InLiO (space group P4/mmm), Pb substituting for In, 1 in 8 / DFT-PBE / density of states within about 0.4 eV of the Fermi energy: 0.155 states/eV per atom
cubic Laves phase CaRh<sub>2</sub>, neutral oxygen in an interstitial position (O<sub>i</sub>), supercell of 24 atoms / DFT-r2SCAN / density of states within about 0.4 eV of the Fermi energy: 0.750 states/eV per atom
Cu<sub>4</sub>BiAs<sub>2</sub>PS<sub>4</sub> (space group Pm) / DFT-PBEsol / density of states within about 0.4 eV of the Fermi energy: 0.141 states/eV per atom / formation energy referenced to the Pm phases of Cu<sub>4</sub>BiAs<sub>3</sub>S<sub>4</sub> and Cu<sub>4</sub>BiP<sub>3</sub>S<sub>4</sub>: 1.848 meV per atom
Li<sub>5</sub>Al<sub>4</sub> (space group C2/m) / DFT (LDA) / density of states within about 0.4 eV of the Fermi energy: 0.159 states/eV per atom
MnCoSi (space group Pnma) / revPBE / density of states within about 0.4 eV of the Fermi energy: 0.779 states/eV per atom / spin polarisation of the electronic states near the Fermi level: -9.47 % / largest on-site spin moment: 2.471 μB [observed: ordered moment = 2.2 μB (for Mn, roughly, in the non-collinear state)]
InNa<sub>3</sub>O<sub>2</sub> (space group Pmmm) / DFT-r2SCAN / density of states within about 0.4 eV of the Fermi energy: 0.233 states/eV per atom
ordered In<sub>0.5</sub>Al<sub>0.5</sub>P<sub>0.5</sub>Sb<sub>0.5</sub> (space group R3m), selenium on the phosphorus site (Se<sub>P</sub>), 1 of 7 replaced / PBE+D3 / density of states within about 0.4 eV of the Fermi energy: 0.152 states/eV per atom
Pt<sub>3</sub>Cd (space group Pm-3m) / DFT-PBEsol / density of states within about 0.4 eV of the Fermi energy: 0.800 states/eV per atom
ScNbC2 (space group R-3m), under +1% of biaxial strain in the (0001) plane ({111} on the underlying cubic axes) / DFT-PBE / density of states within about 0.4 eV of the Fermi energy: 0.175 states/eV per atom
Ti<sub>3</sub>W<sub>2</sub>Al<sub>11</sub> (space group P4mm), tin on the aluminum site (Sn<sub>Al</sub>) (site 1 of 7), Sn doping level: 4.55% / DFT-PBE / density of states within about 0.4 eV of the Fermi energy: 0.431 states/eV per atom
Ti2WNbO8 (space group Cm) / DFT-PBEsol / density of states within about 0.4 eV of the Fermi energy: 0.170 states/eV per atom
NbPS (space group Immm), neutral phosphorus-site vacancy (V<sub>P</sub>), supercell of 30 atoms / DFT-PBE / density of states within about 0.4 eV of the Fermi energy: 0.504 states/eV per atom
AuIn4 (space group I4/mmm), neutral Au vacancy, 25-atom cell / optB88-vdW / density of states within about 0.4 eV of the Fermi energy: 0.420 states/eV per atom
Hf<sub>2</sub>NbN<sub>3</sub> (space group Immm) / DFT-PBE / density of states within about 0.4 eV of the Fermi energy: 0.320 states/eV per atom
Ta2Nb2CN3 (space group P3m1) / revTPSS / density of states within about 0.4 eV of the Fermi energy: 0.327 states/eV per atom
CoNi3Si4 (space group Pm), Pt substituting for Ni (site 1 of 3), 1 in 12 / DFT-r2SCAN / density of states within about 0.4 eV of the Fermi energy: 0.269 states/eV per atom